Bi2Te2S (R-3m): theory against experiment

Band gap: calculated: HSEsol 0.39 eV; HSE06+D3 0.44 eV; PBEsol+D3(BJ) 0.00 eV; r²SCAN+D4 0.32 eV; r²SCAN+rVV10 0.56 eV; DFT (LDA) 0.00 eV; hybrid DFT (HSE06) 0.44 eV; DFT (r2SCAN) 0.32 eV; GW (G0W0@PBE) 0.33 eV | lab: 0.22 eV (polycrystal, from the Seebeck coefficient against temperature)
Volume: calculated: r²SCAN+rVV10 31.93 Å³/atom; MACE-MPA-0+D3(BJ) (machine-learned potential) 30.93 Å³/atom; PBEsol+D3(BJ) 28.82 Å³/atom; PET-OMat-S+D3(BJ) (machine-learned potential) 30.6 Å³/atom; PBE+D3(BJ) 30.46 Å³/atom; CHGNet 0.3.0+D3(BJ) (machine-learned potential) 30.44 Å³/atom; HSE06+D3 29.5 Å³/atom; PET-OMAD-S+D3(BJ) (machine-learned potential) 28.76 Å³/atom; DFT (LDA) 29.87 Å³/atom | lab: 32.29 Å³/atom (diffraction); 32.48 Å³/atom (diffraction)
Lattice constant a: calculated: PBE+D3(BJ) 4.247 Å | lab: 4.238 Å (tetradymite)
Density: calculated: PBE+D3(BJ) 7.653 g/cm³; HSE06+D3 7.94 g/cm³ | lab: 7.4 g/cm³ (tetradymite, specific gravity of mineral); 7.3 g/cm³ (tetradymite, natural mineral); 7.5 g/cm³ (tetradymite, natural mineral)
Lattice constant c: calculated: PBE+D3(BJ) 29.39 Å | lab: 29.589 Å (tetradymite)